Simulation summary

Formula	Symmetry	Functional	Mean atomic volume [Å^3/atom]	observed
ordered Sr0.5Ca3.5Mn3AlO10	P1	r2SCAN+U	12.1	-
CuZn2AsO6	C2/c	r²SCAN	10.4	-
TiRuIrAl	F-43m	r²SCAN	13.9	-
CaLaAuZn	F-43m	r²SCAN	25.2	-
PdSc6Se3S2	C2/m	r²SCAN	19.5	-
LaNiAl11	C2/m	r²SCAN	16.9	-
SmAuPb	P6_3/mmc	r²SCAN	25.5	-
K4CePr3S8	R-3m	r2SCAN+rVV10	27.9	-
C14 Laves phase Na2Ba	P63/mmc	r²SCAN	47.1	volume = 47.33 Å³/atom (diffraction)
FeN	F-43m	r²SCAN	10.9	volume = 9.99 Å³/atom (diffraction)
Cs2RbMgBr5	Immm	r2SCAN+rVV10	37.8	-
C16H22N2O4S	P1	r2SCAN+rVV10	9.1	volume = 9.77 Å³/atom (173 K, diffraction)